Calculated properties

crystal  symmetry  method  result  experiment
FeBe4Si  F-43m, #216  r2SCAN  magnetic moment per atom 0.0 μB/atom  -
SrLa2FeO5  I4/mcm, #140  PBE  average volume per atom 15 Å^3/atom  -
CoMn2WO6  R3, #146  r2SCAN+U  largest atom-resolved magnetic moment 4.17 μ_B; volume magnetization μ0M 0.00 T; E(lowest non-FM order) − E(FM) -27.5 meV per magnetic atom  -
lead(II) fluoride  P-62m, #189  r2SCAN+rVV10  average volume per atom 15 Å^3/atom  PbF2 (Fm-3m): volume = 18.02 Å³/atom (diffraction)
lithium barium fluoride  Pm-3m, #221  TASK  calculated Eg^dir − Eg (TASK) 0.00 eV  -
Lu5Sc2Ir2S2  Imm2, #44  PBE  formation energy per atom -1.1 eV per atom  -
β-hafnium nitride bromide (0001)  -  r2SCAN+D4  surface energy γ 0.1 J/m^2  -
Ca2SiB2O7  C2/c, #15  r2SCAN  magnetic moment per atom 0.0 μB/atom  -